DFT results

Compound & Space group & System & Functional & Remark & Calculated band gap [eV] & observed \\
\hline
SrCaPCl & P3m1 & - & hybrid DFT (HSE06) & - & 2.75 & - \\
anatase HfO$_{2}$ & - & [001] axis strained uniaxially by +1% & PBE0 & - & 6.90 & unstrained HfO2 (monoclinic, P21/c): band gap = 5.7 eV \\
AgAs$_{2}$F$_{12}$ & P-1 & - & DFT (LDA) & - & 0.00 & - \\
SrPbSn2O6 & R3 & -0.8% uniaxial strain along [0001] & DFT (r2SCAN) & - & 2.93 & - \\
HfZrMo4 & F-43m & on the lattice of HfZrCo4 & WC & - & 0.00 & - \\
CdHg3SSe2Te & Cm & - & hybrid DFT (HSE06) & - & 0.32 & - \\
Lu2C3N6 & R-3c & -0.8% uniaxial strain along [1-100] & hybrid DFT (HSE06) & - & 5.42 & - \\
m-LaNbO$_{4}$ & - & biaxial ε$_{∥}$ = +1.2%, (001) plane & hybrid DFT (HSE06) & - & 5.59 & LaNbO4 (C2/c): optical gap = 4.35 eV (from a fit that allows for excitons, at an unstated temperature, by diffuse reflectance, on a powder) \\
RuGa$_{2}$ & Fddd & biaxial ε$_{∥}$ = +0.75%, (001) plane & PBEsol+DMFT & - & 0.00 & unstrained RuGa2 (Fddd): band gap = 0.42 eV \\
AcKSe$_{2}$ & R-3m & at the lattice parameters of AcTlSe$_{2}$ & DFT (r2SCAN) & - & 2.90 & - \\
TaCuGa$_{2}$ & P4/mmm & - & hybrid DFT (HSE06) & - & 0.00 & - \\
gamma-InSe & R3m & sheared by +1.12% between the [1-100] and [11-20] axes & HSE06+D3 & - & 1.22 & unstrained InSe (rhombohedral, R3m): band gap = 1.32 eV (indirect) \\
AuAsS$_{2}$ & P-1 & - & hybrid DFT (HSE06) & - & 1.20 & - \\
Fr$_{2}$KBiH$_{2}$F$_{4}$ & I4/mmm & - & r2SCAN+D4 & - & 2.63 & - \\
ZrVS$_{3}$Te & P3m1 & - & PBEsol+DMFT & - & 0.00 & - \\
CdSn3O4 & Pmm2 & - & hybrid DFT (HSE06) & - & 0.00 & - \\
antiperovskite Sc3InN & Pm-3m & -3.6% uniaxial strain along [110], other dimensions held & hybrid DFT (HSE06) & - & 0.00 & - \\
Pb$_{3}$SnSe$_{4}$ & C2/m & - & HISS & - & 0.54 & - \\
KTlS$_{3}$ & Cmc2$_{1}$ & sheared by +3.38% between the [001] and [010] axes & DSH & - & 2.31 & - \\
RhIr$_{2}$Al$_{3}$ & P4/mmm & at the lattice parameters of RhNi$_{2}$Al$_{3}$ & hybrid DFT (HSE06) & - & 0.00 & - \\
SrCaC4N4S4 & C2 & - & DSH & - & 6.30 & - \\
EuCo$_{2}$Ge$_{2}$ & I4/mmm & - & hybrid DFT (HSE06) & - & 0.00 & - \\
Sn$_{7}$Ge$_{6}$PbSi$_{2}$ & Pm & - & HISS & - & 0.00 & - \\
ZrSiC2 & P3m1 & +2.4% biaxial strain in the (0001) plane, other dimensions held & r2SCAN0 & - & 2.43 & - \\
HfWGa & Imma & - & hybrid DFT (HSE06) & - & 0.00 & - \\
TaPd$_{2}$ & Cmcm & biaxial ε$_{∥}$ = +1.6%, (001) plane & HISS+SOC & doubtful & 0.00 & - \\
TiPt$_{3}$In$_{2}$ & P4/mmm & at the lattice parameters of TiRh$_{3}$In$_{2}$ & HSE12s & - & 0.00 & - \\
CsKNaLuF6 & I-4 & - & HISS+SOC & - & 9.47 & - \\
TiRh$_{2}$In & P4/mmm & - & MS-PBEl & - & 0.00 & - \\
GeSn & Pmma & - & DFT-PBEsol & - & 0.00 & - \\
Ag4CuIn & P3m1 & - & PBEsol+D3(BJ) & - & 0.00 & - \\
SrAgZnGe2 & I-4m2 & - & hybrid DFT (HSE06) & - & 0.00 & - \\